Calculated properties

Compound  Space group  System  experimental value  Functional  Remark  Result
ordered Si$_{2.5}$Ge$_{0.5}$N$_4$  Pm  +3% equibiaxial strain in (001)  -  DFT-r2SCAN  -  lattice constant a 7.889 Å; lattice constant b 3.022 Å; lattice constant c 7.620 Å; density 3.471 g/cm³; mean distance to the nearest neighbour 1.748 Å; shortest distance from Ge to its first shell of neighbours 1.816 Å
In$_6$TeSe$_2$S$_3$  Cm  -3.6% strain applied along the [100] axis  -  DFT (LDA)  -  hole mass (harmonic mean over directions) 0.132 m_e
NaCl-type YP  -  -  -  PET-OMAD-S (machine-learned potential)  without LO-TO splitting  top optical phonon 247 cm⁻¹
ordered MoS$_{0.25}$Se$_{1.75}$  P3m1  -  -  PBE+D3(BJ)  -  volume 19 Å³ per atom
RhCo  R$\bar{3}$m  -  -  rSCAN  -  density of states within about 0.2 eV of the Fermi level 1.054 states/eV per atom; mean Fermi velocity 4.157 10⁵ m/s; spin polarisation near the Fermi level -61.96 %; largest spin moment on one atom 2.105 μB
Ga6AlN3As4  R3m  +1% biaxial strain in the (0001) plane  -  DFT-PBEsol  -  energy relative to the unstrained cell 1.858 meV/atom; mean in-plane stress, positive in tension 1.707 GPa
PdAg$_4$Cd$_2$Au  R$\bar{3}$m  -  -  DFT-PBE  -  density of states within about 0.2 eV of the Fermi level 0.325 states/eV per atom
Li$_6$SiMoO$_8$  Pm  +1.5% equibiaxial strain in (001)  -  DFT-PBE  -  energy relative to the unstrained cell 1.475 meV/atom; mean in-plane stress, positive in tension 1.754 GPa
LuGa3  Pm-3m  -  Debye temperature 232 K (cubic AuCu3-type, single crystal, calorimetric, specific heat)  rev-vdW-DF2  -  elastic constant C44 39.43 GPa; Poisson's ratio (Hill average) 0.266; longitudinal speed of sound in a polycrystal 3.724 km/s; transverse speed of sound in a polycrystal 2.103 km/s; elastic Debye temperature 264.1 K
BiAsSe$_2$Te  R3m  at the lattice parameters of BiSbSe$_2$Te  -  PET-OMAD-S+D3(BJ) (machine-learned potential)  -  lowest optical phonon at the zone centre (negative if imaginary) 57.24 cm⁻¹
In$_2$Al$_4$N$_3$Sb$_3$  P3m1  at the lattice parameters of Ga$_2$Al$_4$N$_3$Sb$_3$  -  r²SCAN+rVV10  -  density of states within about 0.4 eV of the Fermi level 0.256 states/eV per atom
Zr2CN  P4/mmm  +0.75% uniaxial strain along [100]  -  PET-MAD-S 1.6 (machine-learned potential)  without LO-TO splitting  top optical phonon 479 cm⁻¹
YScGa$_4$N$_6$  Cm  -2.4% equibiaxial strain in (001)  -  GLLB-SC  -  hole mass (harmonic mean over directions) 1.389 m_e
Cd4S2SeTe  P4mm  -  -  optB88-vdW  -  bulk modulus 44 GPa
ZnSO$_4$  F$\bar{4}$3m  -  -  HSE03  -  calculated smallest direct gap 6.211 eV
B1 NaH  -  -2.4% strain applied along the [001] axis  -  PBE+D3(BJ)  -  static permittivity 9
Na$_6$SiWO$_8$  P2  -1% equibiaxial strain in (100)  -  DFT (LDA)  -  mean electron mass 3.07 electron masses
Ag$_3$Pd$_3$GaSb  R3m  -  -  DFT-PBEsol  -  calculated band gap 0.0 eV
ScMn$_5$Sn$_2$C$_2$  I4/mmm  -  -  PET-OMat-S (machine-learned potential)  -  energy of formation -0.1 eV per atom
Ti$_3$CrN  Pm$\bar{3}$m  P = 1.5 GPa  -  DFT-PBEsol  doubtful  net moment 0.2 μB per atom
Mn$_3$GaN  Pm$\bar{3}$m  -  ordered moment 2.34 μB (cubic, for Mn, 4.2 K)  DFT (LDA)  -  density of states within about 0.2 eV of the Fermi level 0.718 states/eV per atom; spin polarisation near the Fermi level -25.67 %; largest spin moment on one atom 0.972 μB
K$_2$ZnMnF$_7$  Imma  -  -  DFT-r2SCAN  -  largest spin moment on one atom 3.750 μB
TiCoGa$_5$  P4/mmm  +1% strain applied along the [001] axis  -  DFT-PBE  -  lattice constant a 4.066 Å; lattice constant c 6.569 Å; density 6.962 g/cm³; mean distance to the nearest neighbour 2.542 Å; shortest distance from Ga to its first shell of neighbours 2.431 Å; longest distance from Ga to its first shell of neighbours 2.875 Å
YSc2AlN4  Pm  -  -  DFT-PBEsol  -  mean electron mass 0.70 electron masses
AuCuSnBi  P2/m  -0.8% strain applied along the [010] axis  -  DFT-PBE  -  volume 23 Å³ per atom
CdInGaSe$_4$  I$\bar{4}$  -  -  DFT-PBEsol  -  volume 27 Å³ per atom
HfCoNiSi$_2$  I$\bar{4}$m2  -2.4% biaxial (001) strain at constant perpendicular cell length  -  WC  -  density of states within about 0.2 eV of the Fermi level 0.676 states/eV per atom
Li$_3$CuV$_4$O$_{12}$  C2  -  -  PBE+U  -  largest spin moment on one atom 0.000 μB
NbWCr$_2$N$_2$  P4/nmm  -  -  DFT (LDA)  -  volume 11 Å³ per atom
C15 NaPt$_2$  Fd$\bar{3}$m  P = 2.5 GPa  NaPt2 (Fd-3m) at ambient pressure: volume 17.45 Å³/atom (diffraction)  DFT-PBEsol  doubtful  volume 17 Å³ per atom
BC2N  Pmm2  -  BC2N (phase not stated): band gap 2.1 eV (indirect, high-resolution EELS)  DFT-PBE  -  calculated band gap 1.7 eV
Ru2RhNi  P3m1  -  -  DFT-PBE  without LO-TO splitting  top optical phonon 266 cm⁻¹